DFT results

Crystal	Symmetry	System	Functional	Remark	Calculated bandgap energy [eV]	observed
Mg2Ge2PAs3	C2	-	LMBJ	-	1.75	-
TiTeSe4	C2/m	keeping the ZrTeSe4 lattice	HSE06+D3(BJ)	-	0.37	-
NaAuF2	P63/mmc	-	HSE	-	1.53	-
Ca4Po3Te	Pm-3m	+2.4% biaxial strain in the (001) plane	DFT-LDA	-	1.34	-
OsBiSb	Pmn21	-	TASK	-	0.51	-
Be3Hg2ZnS6	P3m1	-	r²SCAN	-	0.64	-
Ni9InSb2	P-3m1	-	r²SCAN	-	0.00	-
Mg2Zn2S3Te	P3m1	6 GPa	GGA-PBEsol	doubtful: the gap is so narrow that the bands may be crossed or inverted	0.10	-
Ga3N2P	P31m	-	HSE	-	1.12	-
Pb2SSe	R-3m	-	HSE	-	0.67	PbS0.5Se0.5 (alloy, Fm-3m): band gap 0.33 eV (300 K)
Sn2PbSi	P3m1	keeping the Sn2GeSi lattice	r²SCAN	-	0.00	-
InGa3As4	Pmm2	+1% (010) biaxial strain, out-of-plane dimension fixed	vdW-DF3-opt2	-	0.00	In0.25Ga0.75As (alloy, F-43m): band gap 1.18 eV (film, strained on GaAs, optical measurement)